Computed values

rhombohedral magnesium cadmium tin oxide MgCdSn₂O₆ (R3) (-1% biaxial strain parallel to (0001)) was studied in DFT (r2SCAN), where its calculated band gap Eg equals 2.47 eV.
Within DFT (PBE), tetragonal titanium zirconium oxide TiZr₂O₆ (I4/mmm) is found to have a formation energy of -3.15 eV/atom.
tetragonal lead aluminum zirconium oxide PbAl₂ZrO₆ (P4/mmm) (cell parameters taken from BaAl₂ZrO₆) was studied in SCAN, where its electron effective mass m* equals 0.72 m0.
rhombohedral magnesium zinc hafnium oxide MgZnHf₂O₆ (R3) was studied in GLLB-SC, where its electron effective mass m* equals 0.48 m0.
monoclinic Sn₂Si₂CGe₃ (Pm) was studied in DFT (r2SCAN), where its electronic density of states near the Fermi level (within about 0.2 eV) equals 0.024 states/eV per atom.
Ta3VS10 (Pm) was studied in PET-MAD-S 1.6 (machine-learned potential) (remark: doubtful: it relaxed to a cell whose proportions differ from the given one's by over 8%), where its VRH shear modulus G equals 8.85 GPa, its polycrystalline Young's modulus (Hill) equals 22.78 GPa, its Poisson's ratio (Hill) equals 0.287, its vL (polycrystal) equals 2.775 km/s, its transverse elastic wave velocity in the polycrystal equals 1.516 km/s and its Debye temperature derived from elastic moduli equals 165.4 K.
Within PBEsol+D3(BJ), Au3CuSn4 (P2/m) (+3% uniaxial strain along [001]) is found to have an electronic density of states near the Fermi level (within about 0.2 eV) of 0.344 states/eV per atom.
Within PET-MAD-S 1.6 (machine-learned potential), rhombohedral Au₃AsS₃ (R3c) is found to have an incompressibility of 29 GPa.
Si3Ge2Sn (Imm2) (-1% biaxial strain in the (001) plane) was studied in HSE06@PBE, where its calculated band gap Eg equals 0.81 eV.
Within PBE+U, monoclinic copper chromium fluoride Cu₃CrF₇ (C2/c) is found to have a maximum local spin moment of 2.910 Bohr magnetons.
Within DFT (PBE), ScYO3 (P63/mmc) (at 6 GPa) is found to have an a-axis lattice constant of 3.565 Å, a unit cell dimension c of 12.47 Å, a density of 4.400 g/cm^3, an average nearest-neighbor distance ⟨dNN⟩ of 2.163 Å, a shortest O–X distance (X in the first shell) of 2.058 Å and a longest O bond length in the first coordination shell of 2.242 Å. When ScYO3 (perovskite, Pnma) at ambient pressure is measured, the density is 4.931 g/cm³ (from unit-cell volume).
Within DFT (PBE), SnGe5 (C2/m) (+0.5% biaxial strain in the (001) plane) is found to have a total energy per atom referenced to zero strain of 0.349 meV atom⁻¹ and a mean in-plane stress σ∥ (positive = tensile) of 0.532 GPa.
Within SevenNet-l3i5+D3(BJ) (machine-learned potential), GaAl2B3N6 (Cm) (+1.5% uniaxial strain along [010]) is found to have a volume of 8.9 Å³/atom.
tetragonal thallium rubidium tin iodide TlRbSn₂I₆ (P4/mmm) was studied in DFT (r2SCAN) (remark: doubtful: it includes the strain energy of another functional's geometry), where its formation energy equals -0.88 eV/atom.
Within PET-OMAD-S+D3(BJ) (machine-learned potential), Cs2Au2I3Cl3 (Fmm2) (-3.6% uniaxial strain along [001]) is found to have a total energy per atom referenced to zero strain of 5.990 meV atom⁻¹ and a tension-positive uniaxial stress of -1.768 GPa.
triclinic SnHf₂SiO₈ (P-1) (+1% biaxial strain parallel to (010)) was studied in DFT (PBE) (remark: doubtful: it includes the strain energy of another functional's geometry), where its total energy per atom referenced to zero strain equals -3.854 meV atom⁻¹.
Within EAM (force field), orthorhombic Ti-W compound TiW₂ (Cmmm) is found to have a volume of 16.4 Å³/atom.
Within DFT (PBEsol), Sr2HfTiO6 (Amm2) (-4.5% uniaxial strain along [010]) (remark: doubtful) is found to have a directionally averaged hole effective mass (harmonic mean) of 1.443 m0 and a total energy per atom referenced to zero strain of 20.90 meV atom⁻¹.
Within WC, trigonal Ag-Cu-Sn compound AgCuSn₂ (P-3m1) is found to have an electronic density of states near the Fermi level (within about 0.4 eV) of 0.336 states/eV per atom.
Within MACE-MPA-0 (machine-learned potential), monoclinic zinc hafnium tin oxide Zn₄HfSnO₈ (P2/m) is found to have a VRH shear modulus G of 57.21 GPa, a polycrystalline Young's modulus (Hill) of 152.6 GPa, a Poisson's ratio (Hill) of 0.333, a vL (polycrystal) of 5.831 km/s, a transverse elastic wave velocity in the polycrystal of 2.916 km/s and a Debye temperature derived from elastic moduli of 424.1 K.
Within DFT (PBEsol), Sc2InGaO6 (R3) (+2% biaxial strain in the (11-20) plane) is found to have a unit cell dimension c of 14.26 Å, a density of 5.325 g/cm^3, an average nearest-neighbor distance ⟨dNN⟩ of 2.020 Å, a shortest O–X distance (X in the first shell) of 1.953 Å, a longest O bond length in the first coordination shell of 2.295 Å and a strain along the (11-20) plane normal of -1.788 %.
trigonal ordered ZnS₀.₅Te₀.₅ (P3m1) was studied in DFT (PBE), where its VRH shear modulus G equals 20.71 GPa, its polycrystalline Young's modulus (Hill) equals 54.05 GPa, its elastic tensor component C11 equals 74.26 GPa, its elastic tensor component C12 equals 31.81 GPa and its elastic tensor component C13 equals 27.48 GPa.
ilmenite lithium niobate (-1.2% biaxial strain parallel to (0001)) was studied in DFT (PBEsol), where its strain along the (0001) plane normal equals 0.424 %.
hexagonal cadmium fluoride (P6₂22) was studied in DFT (LDA) (remark: doubtful: it includes the strain energy of another functional's geometry), where its formation energy equals -1.99 eV/atom. When CdF2 (Fm-3m) is measured, the formation enthalpy is -2.42 eV/atom (298 K, thermochemical tables).